{"compound": "K₂NaLiTe₂", "space_group": "P-4m2", "method": "DFT (r2SCAN)", "cell length a [angstrom]": 4.955, "c lattice constant [angstrom]": 8.001, "density ρ [g/cm3]": 3.071, "average nearest-neighbor distance ⟨d_NN⟩ [angstrom]": 3.192, "mean Te–neighbor distance (4 nearest neighbors) [angstrom]": 3.011}
{"compound": "GeTe₂", "space_group": "Fdd2", "system": "-1.5% (001) biaxial strain", "method": "DFT (r2SCAN)", "cell length a [angstrom]": 13.37, "b [angstrom]": 25.56, "c lattice constant [angstrom]": 7.939, "density ρ [g/cm3]": 4.814, "average nearest-neighbor distance ⟨d_NN⟩ [angstrom]": 2.589, "d_min(Ge–first shell) [angstrom]": 2.582}
{"compound": "Zn₂SSe", "space_group": "P-4m2", "system": "4.5 GPa", "method": "hybrid DFT (HSE06)", "cell length a [angstrom]": 3.861, "c lattice constant [angstrom]": 10.89, "density ρ [g/cm3]": 4.945, "average nearest-neighbor distance ⟨d_NN⟩ [angstrom]": 2.352, "d_min(S–first shell) [angstrom]": 2.321, "maximum first-shell bond length around sulfur [angstrom]": 2.321}
{"compound": "BaYSe₂F", "space_group": "P4/mmm", "system": "-3% (001) biaxial strain", "method": "DFT (r2SCAN)", "cell length a [angstrom]": 5.420, "c lattice constant [angstrom]": 4.389, "density ρ [g/cm3]": 5.192, "average nearest-neighbor distance ⟨d_NN⟩ [angstrom]": 2.659, "d_min(Y–first shell) [angstrom]": 2.194, "maximum first-shell bond length around yttrium [angstrom]": 2.194}
{"compound": "Ge₅SSeTe₃", "space_group": "Cm", "system": "+2% (001) biaxial strain", "method": "hybrid DFT (HSE06)", "cell length a [angstrom]": 7.751, "b [angstrom]": 4.140, "c lattice constant [angstrom]": 16.34, "density ρ [g/cm3]": 5.459, "average nearest-neighbor distance ⟨d_NN⟩ [angstrom]": 2.642, "d_min(Te–first shell) [angstrom]": 2.782}
{"compound": "cotunnite-type PbBr2", "space_group": "Pnma", "method": "DFT (r2SCAN)", "cell length a [angstrom]": 8.140, "b [angstrom]": 4.741, "c lattice constant [angstrom]": 9.793, "density ρ [g/cm3]": 6.449, "average nearest-neighbor distance ⟨d_NN⟩ [angstrom]": 2.975, "d_min(Pb–first shell) [angstrom]": 2.942, "observed": "a = 8.059, b = 4.732, c = 9.54 Å (diffraction, on the paper's own axes), density = 6.66 g/cm³ (298 K)"}
{"compound": "AgBi₃S₆", "space_group": "P-1", "method": "DFT (r2SCAN)", "cell length a [angstrom]": 4.222, "b [angstrom]": 6.945, "c lattice constant [angstrom]": 8.789, "density ρ [g/cm3]": 6.207, "average nearest-neighbor distance ⟨d_NN⟩ [angstrom]": 2.583}
{"compound": "Rb₂ZrCl₂I₄", "space_group": "C2/m", "system": "+0.5% (001) biaxial strain", "method": "hybrid DFT (HSE06)", "cell length a [angstrom]": 13.26, "b [angstrom]": 8.315, "c lattice constant [angstrom]": 6.726, "density ρ [g/cm3]": 3.823, "average nearest-neighbor distance ⟨d_NN⟩ [angstrom]": 2.879, "d_min(Zr–first shell) [angstrom]": 2.435}
{"compound": "TlCdRhCl₆", "space_group": "P312", "method": "hybrid DFT (HSE06)", "cell length a [angstrom]": 6.545, "c lattice constant [angstrom]": 7.107, "density ρ [g/cm3]": 3.983, "average nearest-neighbor distance ⟨d_NN⟩ [angstrom]": 2.478}
{"compound": "Al₂InGa₂As₅", "space_group": "Cm", "method": "hybrid DFT (HSE06)", "cell length a [angstrom]": 21.19, "b [angstrom]": 4.074, "c lattice constant [angstrom]": 5.765, "density ρ [g/cm3]": 4.735, "average nearest-neighbor distance ⟨d_NN⟩ [angstrom]": 2.474, "β (conventional cell) [°]": 105.8}
{"compound": "MgCuAl", "space_group": "P-62m", "method": "DFT (r2SCAN)", "cell length a [angstrom]": 6.493, "c lattice constant [angstrom]": 3.975, "density ρ [g/cm3]": 3.942, "average nearest-neighbor distance ⟨d_NN⟩ [angstrom]": 2.579}
{"compound": "KBiSe₂", "space_group": "R3m", "method": "DFT (r2SCAN)", "cell length a [angstrom]": 4.258, "c lattice constant [angstrom]": 23.53, "density ρ [g/cm3]": 5.474, "average nearest-neighbor distance ⟨d_NN⟩ [angstrom]": 3.054, "d_min(Se–first shell) [angstrom]": 2.969, "maximum first-shell bond length around selenium [angstrom]": 3.365}
{"compound": "MgTiN₂", "space_group": "R-3m", "method": "hybrid DFT (HSE06)", "cell length a [angstrom]": 2.998, "c lattice constant [angstrom]": 14.90, "density ρ [g/cm3]": 4.304, "average nearest-neighbor distance ⟨d_NN⟩ [angstrom]": 2.100, "d_min(N–first shell) [angstrom]": 2.068, "maximum first-shell bond length around nitrogen [angstrom]": 2.195}
{"compound": "Zr₃N₂", "space_group": "R-3m", "system": "uniaxial [1-100] strain of -2.4%", "method": "DFT (r2SCAN)", "cell length a [angstrom]": 3.211, "c lattice constant [angstrom]": 23.79, "density ρ [g/cm3]": 6.969, "average nearest-neighbor distance ⟨d_NN⟩ [angstrom]": 2.267, "d_min(N–first shell) [angstrom]": 2.265, "maximum first-shell bond length around nitrogen [angstrom]": 2.312}
{"compound": "Ca4TiN4", "space_group": "P-1", "method": "DFT (r2SCAN)", "cell length a [angstrom]": 5.972, "b [angstrom]": 6.008, "c lattice constant [angstrom]": 8.957, "density ρ [g/cm3]": 3.111, "average nearest-neighbor distance ⟨d_NN⟩ [angstrom]": 2.150, "observed": "a = 5.976, b = 6.013, c = 8.988 Å (crystal structure determination, on the paper's own axes)"}
{"compound": "Mg3ZnO4", "space_group": "Pmmm", "system": "at 4 GPa", "method": "DFT (r2SCAN)", "cell length a [angstrom]": 2.963, "b [angstrom]": 4.183, "c lattice constant [angstrom]": 5.919, "density ρ [g/cm3]": 4.578, "average nearest-neighbor distance ⟨d_NN⟩ [angstrom]": 2.082, "d_min(Mg–first shell) [angstrom]": 2.067}
{"compound": "Ba4SiGeO8", "space_group": "Pmn21", "system": "at 8 GPa", "method": "hybrid DFT (HSE06)", "cell length a [angstrom]": 5.679, "b [angstrom]": 7.399, "c lattice constant [angstrom]": 10.04, "density ρ [g/cm3]": 6.124, "average nearest-neighbor distance ⟨d_NN⟩ [angstrom]": 1.938, "d_min(Ge–first shell) [angstrom]": 1.729}
{"compound": "Pb₃MgSe₂Te₂", "space_group": "R3m", "system": "-1% (10-10) biaxial strain", "method": "DFT (r2SCAN)", "cell length a [angstrom]": 4.390, "c lattice constant [angstrom]": 43.01, "density ρ [g/cm3]": 7.425, "average nearest-neighbor distance ⟨d_NN⟩ [angstrom]": 3.019, "d_min(Se–first shell) [angstrom]": 2.823, "maximum first-shell bond length around selenium [angstrom]": 3.150}
{"compound": "HfTaSi", "space_group": "P4/nmm", "method": "DFT (r2SCAN)", "cell length a [angstrom]": 3.805, "c lattice constant [angstrom]": 7.339, "density ρ [g/cm3]": 12.12, "average nearest-neighbor distance ⟨d_NN⟩ [angstrom]": 2.718}
{"compound": "hafnon (HfSiO₄)", "method": "hybrid DFT (HSE06)", "cell length a [angstrom]": 6.591, "c lattice constant [angstrom]": 5.959, "density ρ [g/cm3]": 6.941, "average nearest-neighbor distance ⟨d_NN⟩ [angstrom]": 1.705, "d_min(O–first shell) [angstrom]": 1.622, "maximum first-shell bond length around oxygen [angstrom]": 1.622, "observed": "a = 6.572, c = 5.963 Å (hafnon (zircon type), synthetic), density = 7 g/cm³ (hafnon, zircon type)"}
{"compound": "GeSi₃", "space_group": "Pmn2₁", "method": "DFT (r2SCAN)", "cell length a [angstrom]": 3.885, "b [angstrom]": 7.768, "c lattice constant [angstrom]": 5.493, "density ρ [g/cm3]": 3.143, "average nearest-neighbor distance ⟨d_NN⟩ [angstrom]": 2.364}
{"compound": "HgAlSCl", "space_group": "P3m1", "method": "HSE06+D3", "cell length a [angstrom]": 3.617, "c lattice constant [angstrom]": 9.721, "density ρ [g/cm3]": 4.449, "average nearest-neighbor distance ⟨d_NN⟩ [angstrom]": 2.515}
{"compound": "HgS", "space_group": "C2", "method": "rVV10", "cell length a [angstrom]": 7.339, "b [angstrom]": 4.236, "c lattice constant [angstrom]": 9.676, "density ρ [g/cm3]": 7.706, "average nearest-neighbor distance ⟨d_NN⟩ [angstrom]": 2.432, "mean Hg–neighbor distance (2 nearest neighbors) [angstrom]": 2.432, "observed": "HgS (phase not stated): density = 8.1 g/cm³ (given as specific gravity)"}
{"compound": "Sn5Ge2Si3", "space_group": "Imm2", "method": "DFT (r2SCAN)", "cell length a [angstrom]": 4.253, "b [angstrom]": 4.276, "c lattice constant [angstrom]": 30.47, "density ρ [g/cm3]": 4.934, "average nearest-neighbor distance ⟨d_NN⟩ [angstrom]": 2.581}
{"compound": "K₂CuIrH₆", "space_group": "P-3m1", "system": "+0.5% (0001) biaxial strain", "method": "hybrid DFT (HSE06)", "cell length a [angstrom]": 5.762, "c lattice constant [angstrom]": 4.993, "density ρ [g/cm3]": 3.933, "average nearest-neighbor distance ⟨d_NN⟩ [angstrom]": 1.956, "d_min(Ir–first shell) [angstrom]": 1.682, "maximum first-shell bond length around iridium [angstrom]": 1.682}
{"compound": "CuIn₂PSe₂", "space_group": "I-4m2", "system": "4 GPa", "method": "DFT (r2SCAN)", "cell length a [angstrom]": 4.078, "c lattice constant [angstrom]": 17.06, "density ρ [g/cm3]": 5.644, "average nearest-neighbor distance ⟨d_NN⟩ [angstrom]": 2.442, "d_min(P–first shell) [angstrom]": 2.505, "maximum first-shell bond length around phosphorus [angstrom]": 2.505}
{"compound": "Mo₂Si₃C₅", "space_group": "R3m", "system": "+1% (0001) biaxial strain", "method": "DFT (r2SCAN)", "cell length a [angstrom]": 3.139, "c lattice constant [angstrom]": 40.22, "density ρ [g/cm3]": 4.880, "average nearest-neighbor distance ⟨d_NN⟩ [angstrom]": 1.932, "d_min(C–first shell) [angstrom]": 1.897, "maximum first-shell bond length around carbon [angstrom]": 2.117}
{"compound": "PdTeSe", "space_group": "Pmn2₁", "method": "DFT (r2SCAN)", "cell length a [angstrom]": 4.040, "b [angstrom]": 5.277, "c lattice constant [angstrom]": 6.563, "density ρ [g/cm3]": 7.431, "average nearest-neighbor distance ⟨d_NN⟩ [angstrom]": 2.636}
{"compound": "NbGa", "space_group": "Cmcm", "method": "DFT (r2SCAN)", "cell length a [angstrom]": 3.543, "b [angstrom]": 9.926, "c lattice constant [angstrom]": 3.748, "density ρ [g/cm3]": 8.197, "average nearest-neighbor distance ⟨d_NN⟩ [angstrom]": 2.540, "d_min(Nb–first shell) [angstrom]": 2.637}
{"compound": "Mg4ScAg", "space_group": "P4/mmm", "method": "DFT-PBEsol", "cell length a [angstrom]": 3.284, "c lattice constant [angstrom]": 11.63, "density ρ [g/cm3]": 3.311, "average nearest-neighbor distance ⟨d_NN⟩ [angstrom]": 2.977}
{"compound": "AuSnAs", "space_group": "C2", "method": "DFT (r2SCAN)", "cell length a [angstrom]": 7.813, "b [angstrom]": 6.542, "c lattice constant [angstrom]": 6.651, "density ρ [g/cm3]": 8.601, "average nearest-neighbor distance ⟨d_NN⟩ [angstrom]": 2.555, "mean Sn–neighbor distance (4 nearest neighbors) [angstrom]": 2.703}
{"compound": "Ti₂ZnN MAX phase", "system": "-1% (0001) biaxial strain", "method": "DFT (r2SCAN)", "cell length a [angstrom]": 2.974, "c lattice constant [angstrom]": 13.40, "density ρ [g/cm3]": 5.663, "average nearest-neighbor distance ⟨d_NN⟩ [angstrom]": 2.245, "d_min(N–first shell) [angstrom]": 2.060, "maximum first-shell bond length around nitrogen [angstrom]": 2.060}